1. (10$\bar{1}$0) NiAs-type vanadium monophosphide surface, film 10.7 angstroms in thickness: LDA workfunction 5.0 eV
2. La, (10-10) film, about 10 Å thick: GGA-PBEsol workfunction 3.1 eV
3. delta-GaSe [P63mc], sheet, 1 layer: PBE+D3(BJ) ionization potential 5.9 eV; vs measured: GaSe (P-6m2): ionisation energy 5.4 eV (ultraviolet photoemission in ultrahigh vacuum)
4. Pt3TeSe5 [P3m1], Bi substituting for Se (site 3 of 5), 1 in 20: PBE+D3(BJ) substitution energy E$_{sub}$ 0.3 eV
5. pyrochlore lanthanum dititanate [Fd$\bar{3}$m], $\mathrm{Ce_{La}}$ center, 1 in every 8 substituted: r²SCAN computed maximum gap around the Fermi energy 3.039 eV, computed E$_{LUMO}$ − E$_{HOMO}$ 0.152 eV; vs measured: undoped La2Ti2O7 (monoclinic perovskite, P21): band gap 3.8 eV
6. CaPd2Si2 [I4/mmm], (100) surface, 8.3 Å film: MACE-MPA-0 (machine-learned potential) surface energy σ 1.0 J m-2
7. Cd3SSeTe [P3m1], Sb substituting for Te, 1 in 4: HSEsol (remark: doubtful) net spin magnetisation per cell 0.000 μ_B, max. atomic spin moment m$_s$ 0.000 μ_B
8. (10$\bar{1}$0) tantalum(III) nitride surface [P6$_3$/mmc], film 10.2 angstroms in thickness: GGA-PBEsol surface energy σ 2.6 J m-2
9. Y3Se2S [Immm]: GGA-PBEsol computed band gap 0.0 eV
10. (10$\bar{1}$0) TiPdGe surface [P$\bar{6}$2m], film 18.9 angstroms in thickness: CHGNet 0.3.0 (machine-learned potential) surface energy σ 0.9 J m-2
11. TiCrB$_4$ [P6/mmm], $\mathrm{Hf_{Ti}}$ center, 1 in every 4 substituted: GGA-PBEsol DOS near E$_F$ (about ±0.4 eV) 0.490 states/eV per atom, spin polarisation of the electronic states near the Fermi level 38.19 %, net spin magnetisation per cell 4.612 μ_B, max. atomic spin moment m$_s$ 1.170 μ_B
12. TiBr$_2$Cl$_2$ [C2]: GW (G0W0@PBE) computed band gap 3.9 eV
13. YTi$_2$AlN$_4$ [P$\bar{4}$2m]: r²SCAN (remark: doubtful: it includes the strain energy of another functional's geometry) formation energy from the elements -1.5 eV per atom
14. cubic perovskite potassium trifluoromanganate: GGA-PBEsol bulk elastic modulus 72 GPa; vs measured: bulk modulus 64.89 GPa (perovskite, single crystal, 298 K, adiabatic, ultrasonic pulse)
15. CdZn2STe2 [Cm], neutral S vacancy, 36-atom cell: r²SCAN average nearest-neighbor outward relaxation at the defect site -0.005 Å, largest displacement of a host atom 0.879 Å
16. Li2TaNbO6 [R-3]: SevenNet-0 (machine-learned potential) VRH shear modulus G 81.19 GPa, VRH-averaged elastic modulus E 200.5 GPa, single-crystal elastic constant C11 227.0 GPa, single-crystal elastic constant C12 47.59 GPa, single-crystal elastic constant C13 89.35 GPa, single-crystal elastic constant C33 235.0 GPa